crystal, symmetry, case, expt., method, cell volume per atom [Å3/atom]
gallium niobate, "P21212, #18", -, GaNbO4 (C2): volume = 12.59 Å³/atom (diffraction), PET-OMAD-S (machine-learned potential), 11
WRu2Ga, "Fm-3m, #225", -, -, PET-OMAD-S (machine-learned potential), 14
In2PAs, P3m1, -, -, GFN1-xTB (tight binding), 27
molybdenum ditelluride, "P-6m2, #187", "(0001) biaxial strain, ε = +3%", unstrained MoTe2 (P63/mmc): volume = 24.96 Å³/atom (diffraction), r2SCAN+rVV10, 30
Li2LuO6I, "R-3, #148", at a pressure of 8 GPa, -, CHGNet 0.3.0+D3(BJ) (machine-learned potential), 11
Ta4Nb2Mo, "Cmmm, #65", -, -, PET-OMat-S (machine-learned potential), 18
RbLuTe2, "R-3m, #166", -, -, AM05, 35
Ba2CN2BrCl, "Cm, #8", -, -, LDA, 24
Pd7Tl, I4/mmm, -, -, PBEsol, 15
MgAg2SnS4, "I-4, #82", -, -, PBEsol, 23
rhombohedral bismuth telluride, "R-3m, #166", -, volume = 33.87 Å³/atom (diffraction), GFN1-xTB (tight binding), 30
Lu2Nb2S3O5, P1, -, -, PBEsol, 15
La2Y2PSbBi2, "P2/m, #10", "(100) biaxial strain, ε = -1.2%", -, r2SCAN, 31
CaAg2Se2, "P-3m1, #164", -, -, r2SCAN, 23
MoVS3Te, "P3m1, #156", -, -, HSE06+D3(BJ), 18
ScPd2In2, "P-3m1, #164", -, -, PET-OMAD-S (machine-learned potential), 20